First-principles data

orthorhombic Cs2SeO4 (Pnma, No. 62); HSE; calculated band-gap energy 6.04 eV
ErPd5As (P4/mmm); r²SCAN; crystallographic density Dx 11.03 g/cm^3; formation energy ΔEcp relative to the most competing phases -51 meV atom⁻¹; DOS at EF 0.26 per eV per atom
orthorhombic MgLa2O4 (Cmce, No. 64); r²SCAN; bulk modulus B 129 GPa
layered perovskite Nb2Sr2O7 (Cmc21, No. 36); r²SCAN; net spin moment 0.00 μB/atom
HoRuB2 (Pnma); anisotropic Eliashberg theory in r2SCAN; anisotropic Migdal–Eliashberg critical temperature Tc calculated with r²SCAN 21.4 K
tetragonal Pt4BeS5 (I-4m2, No. 119); r²SCAN; net spin moment 0.00 μB/atom
orthorhombic SO2 (Aea2, No. 41); r2SCAN+rVV10; crystallographic density Dx 2.10 g/cm^3; atomisation energy per atom 3.97 eV atom⁻¹ [expt.: SO2 (phase not stated): density = 1.9 g/cm³]
triclinic TaTi5Hf5CoCa4O28 (P1, No. 1); HSE; calculated band-gap energy 4.22 eV
CdZnSbAs (P21/c); r²SCAN; BTE-calculated LTC along the a axis at room temperature using r2SCAN 0.96 W m-1 K-1; phonon thermal conductivity along b at room temperature from r²SCAN Boltzmann transport calculations 1.30 W m-1 K-1; κL along c at room temperature (r2SCAN-BTE) 1.44 W m-1 K-1; phonon mean free path at 50% cumulative lattice thermal conductivity at room temperature (BTE, r2SCAN) 67.2 nm; isotropic average of the lattice thermal conductivity tensor at room temperature without isotopic disorder (phonon Boltzmann equation, r2SCAN meta-GGA) 1.24 W m-1 K-1; relative weight of four-phonon processes in the scattering of heat-conducting phonons at room temperature (r2SCAN Boltzmann transport) 17.8 %
tetragonal NbGe2 (I4/mmm, No. 139), no spin; r²SCAN; ΔEf -0.25 eV atom⁻¹ [expt.: NbGe2 (P6222): formation enthalpy = -20.8 kcal/mol (298 K)]
monoclinic WY2O6(013) surface (P2/c, No. 13); r2SCAN+rVV10; surface energy per unit area 1.15 J/m^2
rhombohedral Hf3MgCaC2O3 (R3m, No. 160); r²SCAN; ΔEf -2.19 eV atom⁻¹
hexagonal NbZrYB6 (P6mm, No. 183), spin-orbit: if heavy; r²SCAN; lowest principal value of ρe-ph at room temperature from r2SCAN with any correction for spin-orbit interaction 9.16 μΩ·cm; resistivity anisotropy ρ_max/ρ_min (r2SCAN, with any spin-orbit correction) 1.74; phonon contribution to the resistivity at 77 K from Ziman's formula with the r2SCAN functional and any spin-orbit coupling (SOC) correction 0.56 μΩ·cm; phonon-limited TCR at room temperature (r2SCAN, including any SOC correction) 0.520 % per K; τ_Drude(300 K) 32.8 fs; intraband plasma energy at the r2SCAN level 3.74 eV
monoclinic ordered NaSn0.5Ge0.5I1.5Br1.5 (P21/m, No. 11); r2SCAN+rVV10; ΔEf -0.96 eV atom⁻¹
Ti2RuRh (Fm-3m), (211) surface; GGA-PBEsol; electron work function 3.94 eV
FeB2 (P6/mmm); r2SCAN, at 300 K with vibrations; vibrationally corrected r²SCAN volume at room temperature 8.22 A^3/atom [expt.: volume = 8.12 Å³/atom (diffraction)]